With HSE, we obtain for Cs2TeF6 (space group R3m, #160) a theoretical minimum vertical gap between the valence and conduction bands of 5.84 eV.

Calculations on BiAu3Br6 (space group R-3, #148) with HSE yield a theoretical minimum vertical gap between the valence and conduction bands of 3.34 eV.

With r2SCAN+rVV10, we obtain for CdVI4 (space group Cm, #8) a theoretical minimum vertical gap between the valence and conduction bands of 1.61 eV.

With HSE, we obtain for Zn2WTe2Cl4 (space group R3m, #160) a theoretical minimum vertical gap between the valence and conduction bands of 1.49 eV.

With LDA, we obtain for silica (space group I-42d, #122) a theoretical minimum vertical gap between the valence and conduction bands of 5.53 eV. As measured, SiO2 (P42/mnm) has an optical gap of 8.75 eV (single crystal, 290 K, optical absorption threshold).

Calculations on Na2FeF4 (space group Cmmm, #65) with HSE yield a theoretical minimum vertical gap between the valence and conduction bands of 3.93 eV.

With HSEsol, we obtain for CsNbBr3Cl3 (space group R3m, #160) a theoretical minimum vertical gap between the valence and conduction bands of 2.65 eV, a crystallographic density D_x of 3.27 g/cm^3 and an energy above the convex hull of competing phases of 8 meV/atom.

Calculations on OH2I2Cl (space group C2) (no spin) with r2SCAN+D4 yield a theoretical minimum vertical gap between the valence and conduction bands of 1.49 eV.